Within hybrid DFT (HSE06), cubic AlN<sub>2</sub>V<sub>7</sub> (space group Fm-3m) is found to have an incompressibility of 246 GPa. tetragonal Al<sub>2</sub>MnSi (space group I4/mmm) was studied in MACE-MPA-0 (machine-learned potential), where its Voigt–Reuss–Hill shear modulus equals 71.46 GPa, its Hill Young's modulus E<sub>H</sub> equals 176.1 GPa, its C<sub>11</sub> equals 193.9 GPa, its C<sub>12</sub> equals 101.8 GPa, its C<sub>13</sub> equals 37.60 GPa and its C<sub>33</sub> equals 244.3 GPa. Within hybrid DFT (HSE06), YSb2O4Cl (space group P4/mmm) is found to have a calculated lowest direct band-gap energy E<sub>dir</sub> of 2.342 eV. Within HSE06+D3, monoclinic C<sub>13</sub>H<sub>9</sub>BrN<sub>2</sub>O<sub>2</sub>S (space group P2<sub>1</sub>/c) is found to have an average volume per atom of 11 A^3/atom. In experiments on C13H9BrN2O2S (P21/c), the volume is 11.37 Å³/atom (294 K, diffraction). monoclinic AsGa<sub>3</sub>In<sub>2</sub>P<sub>4</sub> (space group Cm) was studied in GW (G₀W₀@r2SCAN), where its calculated lowest direct band-gap energy E<sub>dir</sub> equals 1.743 eV. Within r2SCAN+SOC, tetragonal CsCu<sub>2</sub>F<sub>6</sub>Rb (space group I422) is found to have a formation energy of -2.3 eV/atom. tetragonal Cl<sub>4</sub>I<sub>2</sub>Rb<sub>2</sub>Te (space group I4/m) (at the lattice parameters of Cs<sub>2</sub>TeCl<sub>4</sub>I<sub>2</sub>) was studied in sX-LDA, where its calculated lowest direct band-gap energy E<sub>dir</sub> equals 2.253 eV. hexagonal AsKNaRb (space group P6<sub>3</sub>mc) (at the lattice parameters of RbKNaSb) was studied in SOGGA, where its incompressibility equals 8 GPa. Within DFT (r2SCAN), wolframite-type O<sub>4</sub>ScTa (+1.2% axial strain in the [010] direction) is found to have an average volume per atom of 12 A^3/atom. Within r2SCAN0, Ga2Al4AsBi5 (space group P3m1) (remark: doubtful) is found to have a calculated band-gap energy of 0.5 eV. Within hybrid DFT (HSE06), cubic Ni<sub>7</sub>W (space group Fm-3m) (remark: doubtful: it includes the strain energy of another functional's geometry) is found to have a formation energy of 0.2 eV/atom. Within TM, orthorhombic NiO<sub>3</sub>Se (space group Pnma) (remark: not the ground state) is found to have a largest on-site spin moment of 1.659 Bohr magnetons. Measurements on it find an ordered moment of 2.11 μB (perovskite, for Ni, 2.3 K, neutron powder diffraction).